Computed values

Task: estimate the r²SCAN result for tetragonal Au3Pd (I4/mmm, tetragonal) (on the lattice of Au3Cu) (remark: doubtful).
Answer: mean carrier speed at the Fermi energy 10.08 10⁵ m/s

Q: What does optPBE-vdW give for HfSe2 (Pa-3)?
A: The S-wave velocity of the polycrystalline material is 2.119 km/s and the Debye temperature from elastic constants is 244.1 K.

Q: What does LDA give for Ti3Au (P4/mmm) (on the lattice of Zr3Au)?
A: The D(E) averaged from about 0.2 eV below to about 0.2 eV above EF is 1.466 states/eV per atom and the mean carrier speed at the Fermi energy is 1.638 10⁵ m/s.

Q: What does r²SCAN give for tetragonal In4PAs2Sb (P-4m2, tetragonal)?
A: The volume per atom is 29.3 A^3/atom.

Task: estimate the PBEsol+DMFT result for tetragonal Zn2GeVP4 (I-4, tetragonal) (on the lattice of Zn2GeSiP4).
Answer: largest persistent d-electron local moment in the paramagnet 0.998 μB, highest instantaneous on-site magnetic moment of the d electrons 2.009 μB and mass enhancement m*/m 2.090

Q: What does rVV10 give for C4H10 (P21/c) (-3.6% biaxial strain in the (001) plane, other dimensions held)?
A: The E_strained − E_unstrained is 3.247 meV/atom and the average in-plane stress (tensile positive) is -1.562 GPa.

Task: estimate the r²SCAN result for cubic MnFeRhGe (F-43m, cubic).
Answer: net magnetization 1.05 Bohr magnetons per atom

Q: What does r²SCAN+rVV10 give for Hf2V6SiGe3 (C2) (remark: doubtful)?
A: The extinction coefficient k at 589 nm is 3.279.

Q: What does vdW-DF2 give for orthorhombic Al4N3P (Amm2, orthorhombic)?
A: The volume per atom is 13.3 A^3/atom.

Task: estimate the QSGW result for rhombohedral CdSiO3 (cadmium metasilicate) (R-3, rhombohedral).
Answer: computed minimum vertical band gap 5.604 eV
Experimentally, CdSiO3 (P21/c) has a band gap of 5.1 eV (powder, 10 K, synchrotron UV-VUV luminescence excitation edge).

Q: What does TPSSh give for α-tungsten trioxide (P4/ncc, tetragonal) (+1.5% uniaxial strain along [001])?
A: The energy at which optical absorption first reaches 10 per micrometre is 2.674 eV, the index of refraction at 589 nm is 2.812, the extinction coefficient k at 589 nm is 0.043, the index of refraction at 193 nm is 1.419 and the extinction coefficient k at 193 nm is 1.685.
Experiment gives unstrained WO3 (P21/c) a refractive index of 2.5 (single crystal, 298 K, mean of principal indices, modified Chaulnes method).

Q: What does HSE12s give for trigonal LaHfPO6 (P312, trigonal) (on the lattice of LaHfSbO6)?
A: The average electron effective mass is 0.55 m_0.

Task: estimate the PET-OMAD-S (machine-learned potential) result for tetragonal Ta2Au3 (I4/mmm, tetragonal) (+2% uniaxial strain along [100]).
Answer: E_strained − E_unstrained 2.140 meV/atom and uniaxial normal stress (compression negative) 2.100 GPa

Q: What does MACE-MPA-0 (machine-learned potential) give for rhombohedral Ce2Rh3Al (R-3m, rhombohedral) (on the lattice of La2Rh3Al)?
A: The bulk modulus B0 is 99 GPa.

Q: What does r²SCAN+rVV10 give for TaWIrPt5 (Amm2) (on the lattice of TaWIrCo5)?
A: The computed E_gap is 0.00 eV.

Task: estimate the HSE06+BSE result for tetragonal MgInAlSe4 (I-4, tetragonal).
Answer: refractive index at λ = 589 nm from the Bethe–Salpeter equation 2.709